Relaxed structures from a DFT study of Mn on Ge's site in GeSe (Pnma)

They can include metastable forms and reference structures, such as a clean host or a free molecule. Learned potentials proposed many of the starting structures, and made any amorphous part.

A periodic cell (Ge23MnSe24, charge +3), relaxed in HSE06:
48
Lattice="0 -3.7969 -9.0978 0 -11.3908 0 -10.9665 0 -4.5489" pbc="T T T"
Se -9.356 -12.535 -11.975
Se -9.345 -4.591 -11.922
Se -9.307 -8.558 -11.605
Ge -7.092 -12.435 -10.816
Ge -6.924 -8.57 -10.8
Ge -7.013 -4.655 -10.755
Ge -1.372 -12.345 -9.503
Ge -1.323 -8.579 -9.485
Ge -1.41 -4.704 -9.475
Se -7.471 -10.503 -9.215
Se -7.348 -6.624 -9.175
Se -7.7 -2.824 -9.136
Se -3.879 -12.375 -9.047
Se -3.826 -8.565 -9.042
Se -3.908 -4.781 -9.048
Ge -9.762 -6.711 -8.425
Ge -10.252 -3.042 -8.352
Ge -9.845 -10.459 -8.334
Ge -4.207 -10.471 -7.402
Ge -4.148 -6.675 -7.358
Ge -4.254 -2.881 -7.402
Se -1.732 -10.448 -6.807
Se -1.635 -6.624 -6.786
Se -9.305 -4.81 -6.807
Se -1.782 -2.806 -6.835
Se -9.219 -8.623 -6.694
Se -9.311 -12.091 -6.41
Ge -6.744 -4.633 -6.387
Ge -6.77 -12.292 -6.294
Ge -6.642 -8.435 -6.324
Ge -1.237 -4.669 -5.253
Ge -1.289 -12.323 -5.178
Ge -1.232 -8.567 -5.147
Se -7.016 -6.53 -4.694
Se -6.842 -10.364 -4.639
Se -7.03 -2.818 -4.649
Se -3.686 -12.364 -4.462
Mn -9.12 -10.507 -4.512
Se -3.653 -8.564 -4.444
Se -3.575 -4.773 -4.434
Ge -9.519 -6.606 -4.268
Ge -9.524 -2.907 -4.231
Ge -4.078 -10.47 -2.785
Ge -4.022 -6.684 -2.785
Ge -4.045 -2.886 -2.821
Se -1.652 -10.446 -2.091
Se -1.602 -6.654 -2.099
Se -1.614 -2.852 -2.063

A periodic cell (Ge23MnSe24, charge +3, net moment 4 μB), relaxed in HSE06:
48
Lattice="0 -3.7969 -9.0978 0 -11.3908 0 -10.9665 0 -4.5489" pbc="T T T"
Se -9.413 -12.314 -11.677
Se -9.459 -4.774 -11.652
Se -9.284 -8.541 -11.581
Ge -7.035 -12.317 -10.877
Ge -6.885 -8.498 -10.805
Ge -7.055 -4.688 -10.826
Ge -1.441 -12.398 -9.501
Ge -1.492 -4.775 -9.462
Ge -1.371 -8.584 -9.444
Se -7.357 -10.414 -9.18
Se -7.324 -6.591 -9.167
Se -7.513 -2.778 -9.178
Se -3.901 -12.432 -9.026
Se -3.87 -8.619 -9.029
Se -3.953 -4.824 -9.022
Ge -9.754 -10.411 -8.463
Ge -9.754 -6.631 -8.474
Ge -9.885 -2.793 -8.335
Ge -4.241 -10.527 -7.379
Ge -4.245 -6.748 -7.35
Ge -4.259 -2.929 -7.339
Se -1.733 -10.451 -6.856
Se -1.745 -2.849 -6.857
Se -9.314 -8.564 -6.784
Se -1.727 -6.643 -6.834
Se -9.297 -4.747 -6.826
Se -9.283 -12.204 -6.704
Ge -6.76 -8.461 -6.351
Ge -6.754 -12.277 -6.335
Ge -6.778 -4.654 -6.32
Ge -1.125 -12.337 -5.273
Ge -1.15 -8.547 -5.251
Ge -1.096 -4.721 -5.272
Se -6.904 -10.367 -4.722
Se -7.025 -6.578 -4.65
Se -7.074 -2.771 -4.643
Se -3.565 -12.388 -4.477
Se -3.574 -8.578 -4.47
Se -3.529 -4.783 -4.442
Mn -9.413 -10.472 -4.308
Ge -9.523 -6.614 -4.192
Ge -9.572 -2.9 -4.166
Ge -4.119 -10.485 -2.884
Ge -4.053 -2.886 -2.852
Ge -4.039 -6.683 -2.84
Se -1.695 -10.504 -2.058
Se -1.625 -6.695 -2.03
Se -1.654 -2.88 -2.009

A periodic cell (Ge23MnSe24, charge -3, net moment 4 μB), relaxed in HSE06:
48
Lattice="0 -3.7969 -9.0978 0 -11.3908 0 -10.9665 0 -4.5489" pbc="T T T"
Ge -9.652 -10.448 -13.096
Ge -9.793 -6.553 -13.071
Mn -9.522 -14.234 -13.002
Se -9.299 -12.256 -11.405
Se -9.429 -8.532 -11.393
Se -9.414 -4.785 -11.343
Ge -6.923 -8.48 -10.862
Ge -6.836 -12.296 -10.793
Ge -6.923 -4.719 -10.735
Se -3.708 -12.405 -9.093
Se -7.156 -10.368 -9.148
Se -3.899 -8.58 -9.129
Se -7.248 -6.654 -9.089
Se -3.911 -4.728 -9.134
Se -7.33 -2.79 -9.11
Ge -9.666 -10.428 -8.783
Ge -9.756 -6.665 -8.64
Ge -9.818 -2.829 -8.552
Ge -4.199 -10.543 -7.53
Ge -4.188 -6.601 -7.464
Ge -4.287 -2.871 -7.493
Se -9.235 -12.247 -6.996
Se -9.325 -8.614 -7.002
Se -9.436 -4.746 -6.909
Se -1.819 -10.46 -6.711
Se -1.782 -6.668 -6.74
Se -1.844 -2.908 -6.71
Ge -6.926 -4.652 -6.31
Ge -6.318 -12.267 -5.981
Ge -6.085 -8.47 -5.957
Ge -1.516 -12.417 -5.094
Ge -1.536 -8.526 -5.067
Ge -1.577 -4.749 -4.859
Se -4.084 -4.82 -4.663
Se -7.171 -6.543 -4.592
Se -7.265 -2.809 -4.582
Se -7.015 -10.386 -4.499
Se -3.986 -12.348 -4.397
Se -4.006 -8.606 -4.388
Ge -4.248 -2.99 -2.86
Ge -4.265 -6.609 -2.819
Se -1.536 -10.525 -2.493
Ge -4.044 -10.568 -2.37
Se -1.839 -6.692 -2.361
Se -1.818 -2.925 -2.421
Ge -0.353 -8.998 -0.905
Ge -1.459 -4.78 -0.798
Ge -0.172 -0.542 -0.821

A periodic cell (Ge23MnSe24, charge +3, net moment 2 μB), relaxed in HSE06:
48
Lattice="0 -3.7969 -9.0978 0 -11.3908 0 -10.9665 0 -4.5489" pbc="T T T"
Se -9.504 -12.282 -11.761
Se -9.505 -4.682 -11.695
Se -9.371 -8.474 -11.57
Ge -7.138 -12.268 -10.96
Ge -6.942 -8.457 -10.905
Ge -7.068 -4.654 -10.946
Ge -1.469 -12.392 -9.456
Ge -1.392 -8.596 -9.442
Ge -1.464 -4.823 -9.424
Se -7.257 -10.38 -9.26
Se -7.356 -2.748 -9.268
Se -7.219 -6.545 -9.24
Se -3.95 -12.407 -9.124
Se -3.915 -8.61 -9.125
Se -3.964 -4.808 -9.115
Ge -9.619 -6.608 -8.455
Ge -9.635 -10.409 -8.434
Ge -9.714 -2.788 -8.356
Ge -4.327 -10.502 -7.471
Ge -4.355 -6.728 -7.47
Ge -4.334 -2.912 -7.444
Se -1.848 -10.475 -6.831
Se -9.134 -8.554 -6.753
Se -1.867 -6.673 -6.802
Se -9.088 -4.712 -6.82
Se -1.857 -2.88 -6.818
Se -9.08 -12.209 -6.714
Ge -6.548 -12.277 -6.16
Ge -6.607 -8.474 -6.17
Ge -6.589 -4.673 -6.145
Ge -1.288 -12.362 -5.215
Ge -1.306 -8.567 -5.205
Ge -1.296 -4.759 -5.203
Se -6.86 -10.373 -4.541
Se -7.041 -6.592 -4.495
Se -7.012 -2.788 -4.49
Se -3.686 -12.427 -4.402
Mn -9.384 -10.419 -4.418
Se -3.685 -8.631 -4.389
Se -3.69 -4.837 -4.387
Ge -9.559 -6.51 -4.208
Ge -9.547 -2.834 -4.196
Ge -4.021 -10.534 -2.728
Ge -4.003 -6.73 -2.724
Ge -4.021 -2.93 -2.739
Se -1.568 -10.522 -2.039
Se -1.562 -6.712 -2.044
Se -1.577 -2.908 -2.041

A periodic cell (Ge23MnSe24, charge +3, net moment 4 μB), relaxed in HSE06:
48
Lattice="0 -3.7969 -9.0978 0 -11.3908 0 -10.9665 0 -4.5489" pbc="T T T"
Se -9.493 -12.273 -11.727
Se -9.488 -4.701 -11.671
Se -9.364 -8.477 -11.58
Ge -7.137 -12.263 -10.948
Ge -6.946 -8.459 -10.904
Ge -7.056 -4.661 -10.939
Ge -1.401 -12.402 -9.447
Ge -1.379 -8.6 -9.45
Ge -1.416 -4.84 -9.439
Se -7.259 -10.381 -9.267
Se -7.344 -2.746 -9.272
Se -7.215 -6.555 -9.24
Se -3.906 -12.422 -9.1
Se -3.904 -8.622 -9.108
Se -3.927 -4.827 -9.106
Ge -9.66 -10.416 -8.455
Ge -9.625 -6.619 -8.459
Ge -9.714 -2.796 -8.372
Ge -4.353 -10.519 -7.481
Ge -4.372 -6.731 -7.475
Ge -4.362 -2.921 -7.464
Se -1.903 -10.454 -6.805
Se -9.149 -8.567 -6.767
Se -1.903 -6.655 -6.796
Se -9.092 -4.718 -6.835
Se -1.914 -2.862 -6.808
Se -9.092 -12.217 -6.735
Ge -6.566 -12.281 -6.186
Ge -6.61 -8.489 -6.193
Ge -6.6 -4.68 -6.159
Ge -1.286 -12.349 -5.228
Ge -1.283 -8.549 -5.22
Ge -1.287 -4.744 -5.22
Se -6.828 -10.375 -4.562
Se -7.032 -6.593 -4.506
Se -7.019 -2.781 -4.515
Se -3.675 -12.399 -4.371
Mn -9.367 -10.42 -4.381
Se -3.656 -8.602 -4.359
Se -3.674 -4.82 -4.367
Ge -9.548 -6.526 -4.204
Ge -9.559 -2.822 -4.193
Ge -4.014 -10.509 -2.717
Ge -4.016 -6.715 -2.72
Ge -4.029 -2.916 -2.743
Se -1.587 -10.533 -2.035
Se -1.6 -6.708 -2.026
Se -1.611 -2.92 -2.04

A periodic cell (Ge23MnSe24, charge +5), relaxed in HSE06:
48
Lattice="0 -3.7969 -9.0978 0 -11.3908 0 -10.9665 0 -4.5489" pbc="T T T"
Se -9.892 -12.526 -12.467
Se -9.711 -4.509 -12.325
Se -9.66 -8.538 -11.961
Ge -7.568 -12.355 -11.292
Ge -7.328 -4.704 -11.254
Ge -7.262 -8.546 -11.216
Se -7.361 -10.508 -9.615
Se -7.309 -6.615 -9.557
Se -7.429 -2.785 -9.56
Se -3.983 -12.381 -9.15
Se -4.147 -8.578 -9.236
Se -4.158 -4.688 -9.25
Ge -1.589 -8.531 -9.124
Ge -1.453 -12.233 -9.009
Ge -1.531 -4.891 -8.953
Ge -9.56 -10.394 -8.44
Ge -9.55 -6.685 -8.425
Ge -9.63 -2.816 -8.361
Ge -4.576 -10.462 -7.578
Ge -4.69 -6.624 -7.632
Ge -4.588 -2.858 -7.535
Se -8.74 -4.762 -6.93
Se -8.761 -12.233 -6.813
Se -2.177 -10.487 -6.797
Se -8.674 -8.644 -6.83
Se -2.264 -6.643 -6.744
Se -2.201 -2.861 -6.713
Ge -6.309 -12.336 -6.028
Ge -6.293 -4.741 -6.01
Ge -6.163 -8.564 -5.944
Ge -1.438 -12.375 -5.191
Ge -1.48 -8.529 -5.223
Ge -1.486 -4.774 -5.146
Mn -9.375 -10.447 -4.986
Ge -9.419 -6.51 -4.703
Ge -9.437 -2.843 -4.623
Se -7.03 -10.438 -4.475
Se -6.882 -6.657 -4.374
Se -6.868 -2.846 -4.412
Se -3.657 -12.284 -4.075
Se -3.739 -8.664 -4.109
Se -3.743 -4.787 -4.123
Ge -3.842 -6.694 -2.448
Ge -3.84 -2.853 -2.441
Ge -3.33 -10.477 -2.333
Se -1.405 -2.863 -1.756
Se -1.334 -6.688 -1.69
Se -0.751 -10.402 -1.313

A periodic cell (Ge23MnSe24, charge +5, net moment 4 μB), relaxed in HSE06 with forces of up to 0.12 eV/Å left:
48
Lattice="0 -3.7969 -9.0978 0 -11.3908 0 -10.9665 0 -4.5489" pbc="T T T"
Se -9.86 -12.352 -12.225
Se -9.762 -4.795 -12.067
Se -9.628 -8.574 -11.983
Ge -7.522 -12.444 -11.293
Ge -7.306 -4.791 -11.255
Ge -7.159 -8.593 -11.245
Se -7.291 -10.559 -9.634
Se -7.272 -6.678 -9.554
Se -7.44 -2.864 -9.579
Se -4.087 -12.331 -9.184
Se -4.077 -8.535 -9.196
Se -4.144 -4.742 -9.196
Ge -1.571 -12.359 -9.046
Ge -1.533 -8.533 -8.988
Ge -1.603 -4.758 -9.03
Ge -9.533 -10.486 -8.537
Ge -9.547 -6.675 -8.527
Ge -9.644 -2.846 -8.392
Ge -4.593 -10.414 -7.562
Ge -4.649 -6.634 -7.57
Ge -4.581 -2.817 -7.538
Se -8.763 -12.303 -6.879
Se -8.828 -8.629 -6.943
Se -8.821 -4.791 -6.914
Se -2.193 -10.4 -6.712
Se -2.207 -6.575 -6.721
Se -2.144 -2.797 -6.75
Ge -6.406 -8.597 -6.11
Ge -6.375 -4.766 -6.067
Ge -6.298 -12.315 -6.025
Ge -1.369 -12.3 -5.188
Ge -1.378 -8.486 -5.216
Ge -1.358 -4.698 -5.211
Mn -9.419 -10.537 -4.799
Ge -9.443 -6.576 -4.645
Ge -9.39 -2.889 -4.57
Se -6.939 -6.696 -4.489
Se -6.798 -10.393 -4.414
Se -6.855 -2.854 -4.422
Se -3.616 -12.323 -4.124
Se -3.602 -8.491 -4.096
Se -3.623 -4.717 -4.101
Ge -3.726 -10.399 -2.449
Ge -3.693 -6.587 -2.431
Ge -3.736 -2.803 -2.428
Se -1.257 -10.436 -1.629
Se -1.27 -6.651 -1.606
Se -1.311 -2.84 -1.631

A periodic cell (Ge23MnSe24, charge -3), relaxed in HSE06:
48
Lattice="0 -3.7969 -9.0978 0 -11.3908 0 -10.9665 0 -4.5489" pbc="T T T"
Ge -10.109 -10.353 -13.01
Ge -9.814 -6.594 -12.899
Mn -10.426 -14.388 -12.57
Se -9.608 -12.328 -11.396
Se -9.28 -8.474 -11.246
Se -9.364 -4.774 -11.218
Ge -7.079 -12.316 -11.135
Ge -6.865 -4.686 -10.974
Ge -6.792 -8.479 -10.862
Se -7.1 -10.481 -9.298
Se -7.077 -2.761 -9.327
Se -6.99 -6.57 -9.151
Se -3.122 -12.405 -9.031
Se -3.683 -8.547 -9.041
Se -3.272 -4.65 -9.021
Ge -9.502 -6.578 -8.891
Ge -9.567 -10.429 -8.791
Ge -9.525 -2.825 -8.798
Ge -3.92 -10.596 -7.477
Ge -3.884 -6.565 -7.403
Ge -3.812 -2.803 -7.39
Se -9.324 -12.355 -7.109
Se -9.372 -8.532 -7.104
Se -9.347 -4.695 -7.075
Se -1.568 -10.406 -6.61
Se -1.557 -6.657 -6.575
Se -1.445 -2.942 -6.499
Ge -6.995 -4.756 -6.248
Ge -7.073 -12.129 -6.073
Ge -7.149 -8.719 -6.066
Ge -1.265 -12.332 -4.891
Ge -1.406 -8.518 -4.885
Se -3.8 -12.339 -4.55
Se -7.576 -6.649 -4.644
Se -3.944 -4.75 -4.621
Ge -1.418 -4.83 -4.588
Se -7.378 -2.807 -4.591
Se -3.901 -8.605 -4.501
Se -8.099 -10.487 -4.45
Ge -4.184 -6.652 -2.873
Ge -4.098 -2.871 -2.88
Ge -3.953 -10.502 -2.74
Se -1.47 -10.372 -2.411
Se -1.77 -6.641 -2.364
Se -1.655 -2.834 -2.405
Ge -1.315 -4.743 -0.807
Ge -0.819 -0.303 -0.438
Ge -0.446 -8.891 -0.21

A periodic cell (Ge23MnSe24, charge -3, net moment 4 μB), relaxed in HSE06:
48
Lattice="0 -3.7969 -9.0978 0 -11.3908 0 -10.9665 0 -4.5489" pbc="T T T"
Ge -9.798 -10.388 -13.011
Ge -9.751 -6.611 -13.035
Mn -10.243 -14.199 -12.607
Se -9.232 -8.483 -11.372
Se -9.38 -12.174 -11.307
Se -9.341 -4.817 -11.318
Ge -6.845 -4.669 -10.955
Ge -6.85 -12.254 -10.926
Ge -6.733 -8.474 -10.824
Se -7.017 -6.558 -9.163
Se -7.093 -2.782 -9.244
Se -7.037 -10.388 -9.144
Se -3.707 -8.605 -9.07
Se -3.461 -4.659 -8.979
Se -3.411 -12.475 -8.949
Ge -9.52 -6.581 -8.763
Ge -9.54 -10.367 -8.71
Ge -9.566 -2.773 -8.702
Ge -3.924 -10.56 -7.366
Ge -3.924 -6.639 -7.406
Ge -3.984 -2.872 -7.225
Se -9.314 -12.286 -7.025
Se -9.297 -8.458 -7.009
Se -9.316 -4.68 -7.026
Se -1.532 -10.475 -6.662
Se -1.578 -6.666 -6.632
Se -1.585 -2.95 -6.452
Ge -6.892 -4.675 -6.263
Ge -6.917 -12.148 -6.211
Ge -6.921 -8.539 -6.207
Ge -1.381 -8.547 -4.966
Ge -1.368 -12.37 -4.887
Se -4.034 -4.838 -4.659
Se -3.891 -12.349 -4.583
Se -7.66 -10.377 -4.6
Se -7.312 -6.581 -4.607
Ge -1.499 -4.809 -4.555
Se -7.286 -2.761 -4.62
Se -3.89 -8.642 -4.541
Ge -4.217 -6.721 -2.888
Ge -4.246 -2.936 -2.945
Ge -4.117 -10.499 -2.761
Se -1.602 -10.421 -2.413
Se -1.78 -6.693 -2.398
Se -1.801 -2.921 -2.449
Ge -1.354 -4.793 -0.819
Ge -1.012 -0.516 -0.481
Ge -0.959 -8.939 -0.4

A periodic cell (Ge23MnSe24, charge +1, net moment 4 μB), relaxed in DD-RSH-CAM:
48
Lattice="0 -3.7969 -9.0978 0 -11.3908 0 -10.9665 0 -4.5489" pbc="T T T"
Ge -9.649 -10.394 -13.068
Ge -9.705 -6.66 -13.056
Mn -10.101 -14.209 -12.773
Se -9.226 -8.515 -11.413
Se -9.337 -12.179 -11.328
Se -9.351 -4.861 -11.326
Ge -6.856 -12.252 -10.88
Ge -6.855 -4.67 -10.905
Ge -6.726 -8.469 -10.827
Ge -1.276 -8.584 -9.581
Se -7.034 -6.563 -9.155
Se -7.157 -2.78 -9.219
Se -3.746 -12.417 -9.05
Se -7.091 -10.363 -9.149
Se -3.698 -4.812 -9.071
Se -3.768 -8.607 -9.034
Ge -9.572 -10.371 -8.662
Ge -9.517 -6.606 -8.679
Ge -9.608 -2.817 -8.631
Ge -4.156 -10.524 -7.37
Ge -4.145 -6.71 -7.383
Ge -4.099 -2.941 -7.396
Se -9.289 -12.289 -7
Se -9.289 -8.482 -6.95
Se -9.271 -4.72 -6.978
Se -1.67 -6.68 -6.752
Se -1.68 -10.443 -6.74
Se -1.607 -2.866 -6.716
Ge -6.824 -4.683 -6.278
Ge -6.87 -12.225 -6.204
Ge -6.858 -8.557 -6.199
Ge -1.289 -12.305 -5.055
Ge -1.243 -4.807 -5.065
Ge -1.35 -8.557 -5.047
Se -7.533 -10.416 -4.601
Se -7.188 -6.587 -4.606
Se -7.24 -2.793 -4.615
Se -3.784 -12.424 -4.532
Se -3.837 -8.586 -4.514
Se -3.718 -4.787 -4.468
Ge -4.197 -10.524 -2.87
Ge -4.159 -6.704 -2.82
Ge -4.097 -2.898 -2.807
Se -1.716 -10.47 -2.322
Se -1.661 -6.694 -2.173
Se -1.596 -2.877 -2.189
Ge -1.313 -8.626 -0.61
Ge -1.268 -0.927 -0.627

A periodic cell (Ge23MnSe24, net moment 5 μB), relaxed in DD-RSH-CAM:
48
Lattice="0 -3.7969 -9.0978 0 -11.3908 0 -10.9665 0 -4.5489" pbc="T T T"
Ge -9.635 -10.388 -13.075
Ge -9.671 -6.638 -13.07
Mn -10.1 -14.191 -12.822
Se -9.258 -8.506 -11.415
Se -9.382 -12.169 -11.329
Se -9.375 -4.834 -11.342
Ge -6.899 -12.264 -10.886
Ge -6.88 -4.689 -10.911
Ge -6.758 -8.476 -10.822
Ge -1.262 -8.571 -9.565
Se -7.147 -2.802 -9.222
Se -7.09 -10.377 -9.143
Se -7.041 -6.582 -9.143
Se -3.674 -4.805 -9.081
Se -3.749 -12.409 -9.049
Se -3.76 -8.595 -9.043
Ge -9.579 -10.381 -8.657
Ge -9.535 -6.614 -8.668
Ge -9.603 -2.83 -8.648
Ge -4.148 -10.505 -7.37
Ge -4.122 -6.698 -7.384
Ge -4.089 -2.942 -7.4
Se -9.305 -12.314 -6.996
Se -9.274 -4.719 -6.963
Se -9.306 -8.492 -6.93
Se -1.648 -6.69 -6.751
Se -1.671 -10.463 -6.733
Se -1.601 -2.872 -6.714
Ge -6.838 -4.682 -6.269
Ge -6.891 -12.213 -6.224
Ge -6.886 -8.542 -6.219
Ge -1.217 -4.819 -5.067
Ge -1.293 -12.325 -5.04
Ge -1.349 -8.573 -5.038
Se -7.544 -10.402 -4.619
Se -7.177 -6.583 -4.59
Se -7.221 -2.784 -4.605
Se -3.798 -12.426 -4.533
Se -3.845 -8.576 -4.519
Se -3.705 -4.797 -4.457
Ge -4.204 -10.517 -2.875
Ge -4.14 -6.708 -2.803
Ge -4.071 -2.905 -2.793
Se -1.714 -10.465 -2.331
Se -1.634 -6.69 -2.162
Se -1.561 -2.866 -2.181
Ge -1.322 -8.629 -0.606
Ge -1.247 -0.911 -0.632

A periodic cell (Ge23MnSe24, charge -1, net moment 4 μB), relaxed in DD-RSH-CAM:
48
Lattice="0 -3.7969 -9.0978 0 -11.3908 0 -10.9665 0 -4.5489" pbc="T T T"
Ge -9.681 -10.397 -13.055
Ge -9.692 -6.636 -13.049
Mn -10.182 -14.225 -12.782
Se -9.257 -8.51 -11.403
Se -9.395 -12.191 -11.319
Se -9.368 -4.838 -11.318
Ge -6.909 -12.27 -10.908
Ge -6.877 -4.69 -10.917
Ge -6.755 -8.479 -10.822
Se -7.088 -10.388 -9.151
Se -7.128 -2.796 -9.224
Se -3.587 -12.437 -9.07
Se -3.688 -8.588 -9.06
Se -7.047 -6.585 -9.142
Se -3.604 -4.765 -9.055
Ge -9.576 -10.389 -8.669
Ge -9.544 -6.614 -8.685
Ge -9.597 -2.822 -8.665
Ge -4.06 -10.53 -7.421
Ge -4.045 -6.684 -7.385
Ge -4.065 -2.897 -7.393
Se -9.301 -12.318 -7
Se -9.28 -4.713 -6.977
Se -9.306 -8.497 -6.939
Se -1.636 -10.465 -6.715
Se -1.622 -6.66 -6.67
Se -1.623 -2.913 -6.62
Ge -6.843 -4.687 -6.265
Ge -6.888 -12.202 -6.211
Ge -6.886 -8.561 -6.21
Ge -1.341 -12.349 -5.003
Ge -1.386 -8.57 -4.994
Ge -1.371 -4.841 -4.833
Se -7.588 -10.406 -4.597
Se -7.22 -6.596 -4.596
Se -7.238 -2.785 -4.606
Se -3.848 -12.388 -4.538
Se -3.89 -8.574 -4.534
Se -3.876 -4.782 -4.502
Ge -4.199 -10.488 -2.861
Ge -4.148 -6.692 -2.807
Ge -4.117 -2.881 -2.805
Se -1.679 -10.463 -2.376
Se -1.652 -6.674 -2.32
Se -1.612 -2.843 -2.27
Ge -1.233 -4.79 -0.651
Ge -1.127 -8.768 -0.59
Ge -1.169 -0.797 -0.612

A periodic cell (Ge23MnSe24, charge -2, net moment 5 μB), relaxed in DD-RSH-CAM:
48
Lattice="0 -3.7969 -9.0978 0 -11.3908 0 -10.9665 0 -4.5489" pbc="T T T"
Ge -9.756 -10.379 -13.013
Ge -9.766 -6.632 -13.014
Mn -10.152 -14.206 -12.707
Se -9.261 -8.5 -11.361
Se -9.377 -12.172 -11.279
Se -9.364 -4.837 -11.281
Ge -6.888 -12.259 -10.886
Ge -6.871 -4.687 -10.905
Ge -6.748 -8.477 -10.815
Se -7.129 -2.792 -9.203
Se -3.505 -12.478 -9.077
Se -7.057 -10.381 -9.129
Se -3.707 -8.598 -9.102
Se -7.04 -6.578 -9.131
Se -3.473 -4.705 -9.016
Ge -9.562 -10.376 -8.682
Ge -9.546 -6.616 -8.713
Ge -9.607 -2.788 -8.667
Ge -4.001 -10.559 -7.465
Ge -3.964 -6.652 -7.41
Ge -4.023 -2.878 -7.35
Se -9.309 -12.292 -6.99
Se -9.321 -4.699 -6.997
Se -9.3 -8.491 -6.946
Se -1.608 -10.484 -6.705
Se -1.602 -6.674 -6.635
Se -1.63 -2.935 -6.501
Ge -6.883 -4.672 -6.255
Ge -6.892 -12.193 -6.185
Ge -6.884 -8.544 -6.187
Ge -1.375 -12.372 -4.952
Ge -1.417 -8.568 -4.992
Se -7.57 -10.39 -4.567
Se -7.28 -6.584 -4.589
Se -4.023 -4.838 -4.635
Ge -1.487 -4.817 -4.588
Se -7.281 -2.774 -4.591
Se -3.889 -12.36 -4.544
Se -3.929 -8.636 -4.532
Ge -4.234 -6.704 -2.878
Ge -4.211 -2.942 -2.909
Ge -4.141 -10.513 -2.797
Se -1.591 -10.466 -2.41
Se -1.762 -6.686 -2.419
Se -1.753 -2.93 -2.442
Ge -1.311 -4.794 -0.8
Ge -1.011 -8.901 -0.563
Ge -0.986 -0.603 -0.538

A periodic cell (Ge23MnSe24, charge +3), relaxed in DD-RSH-CAM:
48
Lattice="0 -3.7969 -9.0978 0 -11.3908 0 -10.9665 0 -4.5489" pbc="T T T"
Se -9.307 -12.471 -11.855
Se -9.394 -4.609 -11.798
Se -9.315 -8.531 -11.544
Ge -6.981 -12.314 -10.848
Ge -6.91 -8.499 -10.796
Ge -7.008 -4.655 -10.796
Ge -1.392 -12.395 -9.486
Ge -1.333 -8.593 -9.504
Ge -1.425 -4.813 -9.455
Se -7.395 -10.419 -9.172
Se -3.843 -8.63 -9.062
Se -7.314 -6.574 -9.14
Se -7.466 -2.757 -9.118
Se -3.886 -12.414 -9.038
Se -3.927 -4.837 -9.048
Ge -9.751 -6.613 -8.465
Ge -9.792 -10.409 -8.418
Ge -9.905 -2.826 -8.374
Ge -4.249 -10.508 -7.395
Ge -4.251 -6.749 -7.395
Ge -4.305 -2.938 -7.389
Se -1.757 -10.439 -6.849
Se -1.755 -6.646 -6.814
Se -9.301 -4.734 -6.815
Se -1.82 -2.845 -6.835
Se -9.298 -8.609 -6.694
Se -9.319 -12.146 -6.572
Ge -6.789 -12.331 -6.354
Ge -6.729 -8.425 -6.352
Ge -6.773 -4.654 -6.337
Ge -1.191 -4.709 -5.252
Ge -1.219 -12.326 -5.243
Ge -1.184 -8.558 -5.201
Se -6.901 -10.379 -4.679
Se -7.032 -6.559 -4.651
Se -7.085 -2.797 -4.635
Mn -9.198 -10.447 -4.511
Se -3.632 -12.382 -4.441
Se -3.618 -8.602 -4.429
Se -3.599 -4.796 -4.441
Ge -9.544 -6.6 -4.194
Ge -9.592 -2.874 -4.161
Ge -4.069 -10.492 -2.784
Ge -4.054 -6.698 -2.818
Ge -4.078 -2.903 -2.825
Se -1.657 -10.511 -2.05
Se -1.623 -6.711 -2.068
Se -1.653 -2.899 -2.069

A periodic cell (Ge23MnSe24, charge +3, net moment 4 μB), relaxed in DD-RSH-CAM with forces of up to 0.11 eV/Å left:
48
Lattice="0 -3.7969 -9.0978 0 -11.3908 0 -10.9665 0 -4.5489" pbc="T T T"
Se -9.404 -12.267 -11.637
Se -9.278 -8.51 -11.574
Se -9.469 -4.76 -11.628
Ge -7.012 -12.296 -10.861
Ge -6.865 -8.488 -10.81
Ge -7.046 -4.683 -10.83
Ge -1.428 -12.412 -9.493
Ge -1.357 -8.591 -9.459
Ge -1.485 -4.805 -9.458
Se -7.352 -10.397 -9.175
Se -7.323 -6.589 -9.167
Se -7.494 -2.773 -9.179
Se -3.898 -12.442 -9.045
Se -3.868 -8.635 -9.048
Se -3.953 -4.841 -9.036
Ge -9.773 -10.415 -8.468
Ge -9.771 -6.626 -8.465
Ge -9.887 -2.796 -8.346
Ge -4.263 -10.537 -7.396
Ge -4.277 -6.771 -7.368
Ge -4.282 -2.942 -7.355
Se -1.752 -10.467 -6.857
Se -1.756 -2.856 -6.858
Se -9.307 -8.569 -6.778
Se -1.741 -6.655 -6.833
Se -9.29 -4.735 -6.829
Se -9.26 -12.21 -6.72
Ge -6.716 -12.257 -6.329
Ge -6.738 -8.448 -6.336
Ge -6.778 -4.643 -6.302
Ge -1.131 -12.345 -5.26
Ge -1.136 -8.557 -5.255
Ge -1.103 -4.729 -5.268
Se -6.871 -10.353 -4.704
Se -7.028 -6.569 -4.635
Se -7.08 -2.755 -4.635
Se -3.581 -12.4 -4.481
Se -3.567 -8.597 -4.463
Se -3.55 -4.8 -4.455
Mn -9.447 -10.429 -4.339
Ge -9.538 -6.587 -4.176
Ge -9.595 -2.864 -4.166
Ge -4.103 -10.504 -2.866
Ge -4.072 -2.905 -2.86
Ge -4.043 -6.696 -2.845
Se -1.67 -10.526 -2.059
Se -1.623 -6.705 -2.035
Se -1.658 -2.896 -2.029
